Calculated properties

Co2NiSi6 [I4/mmm], (100) surface, 3.8 Å film / r2SCAN meta-GGA / average nearest-neighbour interatomic distance 2.273 Å / separation of the film's two opposite outermost atomic planes 2.046 Å / shortest interatomic distance 2.255 Å
CoNiO3 [R-3], neutral Li interstitial, 40-atom cell, from the pure elements / DFT (PBEsol) / energy of formation -1.7 eV
Bi2 Ga2 In1 Sb1 [No. 156], neutral Bi_In, 24-atom simulation cell / DFT (PBEsol) / density of electronic states g(E) within roughly 0.4 eV on either side of the Fermi level 0.168 states/eV per atom
Ni3Sn4 [C2/m], (001) surface, 10.2 Å film / r2SCAN meta-GGA / E_vac − E_F 4.4 eV
Ge2 Hf1 N4 [No. 227] / vdW-DF-C09 (remark: doubtful: it includes the strain energy of another functional's geometry) / energy of mixing ΔE_mix (reference states: Ge₃N₄ and Hf₃N₄, both in space group Fd3̄m) 138.1 meV atom⁻¹
(112̄0) ordered In₀.₅Al₀.₅As₀.₅Sb₀.₅ surface [No. 160], 8.8 Å thick film / DFT (PBE) / calculated E_g 0.9 eV
costibite CoSbS [No. 31], Nb_Sb, 1 out of 8 / SevenNet-0 (machine-learned potential) (remark: doubtful: it relaxed to a cell whose proportions differ from the given one's by over 8%) / ΔE_sub -0.1 eV
rhombohedral BiFeO3 [R3c], Ge substituting for Bi, 1 in 6 / DFT (PBEsol) (remark: doubtful) / cell spin magnetic moment 0.416 μB / max. atomic spin moment m_s 3.637 μB
Se3 Zr1 [No. 11], free-standing 2D crystal, layer count 1 / r²SCAN+D3(BJ) / average nearest-neighbour interatomic distance 2.539 Å / out-of-plane distance between the outermost atoms 6.212 Å / a-axis lattice constant 3.760 Å / b-axis length 5.443 Å
GdPt3 [Pm-3m] / MACE-MPA-0 (machine-learned potential) / volume 18 Å³ per atom; vs measured: volume = 17.12 Å³/atom (diffraction)
(112̄0) hexagonal MoP surface, 11.4 Å thick film / DFT (PBE) / average nearest-neighbour interatomic distance 2.431 Å / separation of the film's two opposite outermost atomic planes 10.03 Å / shortest interatomic distance 2.376 Å
(112̄0) Ge3 Si2 Sn1 surface [No. 156], slab thickness 4.1 Å, H-passivated / PET-OMAD-S (machine-learned potential) / surface energy γ relative to the bulk crystal and gas-phase H₂ 0.226 J/m^2
TiVMnFe [P4mm] / r2SCAN meta-GGA / density of electronic states g(E) within roughly 0.4 eV on either side of the Fermi level 0.343 states/eV per atom
ordered SnPb₃Se₂.₅Te₀.₅S [No. 6] / DFT (PBEsol) / volume 28 Å³ per atom
CdCl2-type CoCl2 [R-3m], sheet, 2 layers / rev-vdW-DF2 / E_vac − E_CBM 6.3 eV
PbSnSSe [R3m], (11-20) surface, 4.3 Å film / HSE06 hybrid DFT / valence band maximum below the vacuum level 5.1 eV
Al3 As2 Sb1 [No. 156] / PET-OMat-S+D3(BJ) (machine-learned potential) / volume 25 Å³ per atom
Sb1 Sc1 Se2 Te1 [No. 160] / MACE-MPA-0+D3(BJ) (machine-learned potential) / Voigt–Reuss–Hill shear modulus 22.79 GPa / modulus of elasticity (Hill average) 57.38 GPa / elastic stiffness c11 72.31 GPa / elastic stiffness c12 21.66 GPa / elastic stiffness c13 27.33 GPa / elastic stiffness c33 60.21 GPa
ordered Ge₀.₅Si₂.₅N₄ [No. 82], neutral V_Si (site 1 of 2), 28-atom simulation cell / PBE+D3 / cell spin magnetic moment 4 μB / max. atomic spin moment m_s 0.480 μB
(0 1 0) Cd1 Hg2 Te3 surface [No. 44], 6.9 Å thick film / r2SCAN meta-GGA / valence band maximum below the vacuum level 5.3 eV
Se6 Sn1 Ti1 Zr1 [No. 8] / r²SCAN+rVV10 / volume 25 Å³ per atom
β-Ga₂O₃ [No. 12], N_O (site 1 of 3), 1 out of 18 / DFT (PBE) / a-axis lattice constant 12.53 Å / b-axis length 3.095 Å / cell parameter along the c axis 5.852 Å / mean dopant–neighbour distance over the 3 closest atoms 1.922 Å / change in cell volume per atom 0.620 %
(101̄0) Al2 C3 Cs3 Nb1 surface [No. 189], 16.1 Å thick film / DFT (PBE) (remark: doubtful: the cells may differ in a second way, such as a distortion that only some of them made, so their differences needn't come from the stated change) / average nearest-neighbour interatomic distance 2.503 Å / separation of the film's two opposite outermost atomic planes 22.77 Å / shortest interatomic distance 1.872 Å
(0 1 0) Cd3 Se1 Te2 surface [No. 44], 20.6 Å thick film / DFT (PBE) / calculated smallest valence-to-conduction band gap at the same k-point 0.870 eV
ordered BaHf₀.₅Zr₀.₅O₃ [No. 123], neutral Liᵢ, 30-atom supercell, elemental reference states / DFT (PBE) (remark: doubtful: it includes the strain energy of another functional's geometry) / energy of formation 2.2 eV
(1 0 0) Al4 Eu1 surface [No. 139], 4.3 Å thick film / DFT (PBE) / calculated E_g 0.0 eV
(112̄0) alpha-GeTe surface, 10.4 Å thick film / optB88-vdW / valence band maximum below the vacuum level 4.8 eV
2H-CuInO2 [P63/mmc], neutral Cu vacancy, 32-atom cell, from the pure elements / DFT (PBEsol) / energy of formation 1.3 eV
(112̄0) N2 Na1 Ta1 surface [No. 166], 9.3 Å thick film / r2SCAN meta-GGA / E_vac − E_CBM 2.1 eV
(112̄0) Li1 Sb1 Te2 surface [No. 166], 8.5 Å thick film / HSE06 hybrid DFT / valence band maximum below the vacuum level 5.0 eV
C1 Ge3 Si1 Sn3 [No. 156] / DFT (PBEsol) (remark: doubtful: the cell and its end members may not have kept one structure) / energy of mixing ΔE_mix (reference states: Sn₃SiGe₄ and Sn₃SiC₄, both in space group P3m1) 255.8 meV atom⁻¹
(1 1 0) Pt1 Ti2 Zn1 surface [No. 99], 9.1 Å thick film / DFT-LDA / E_vac − E_F 4.6 eV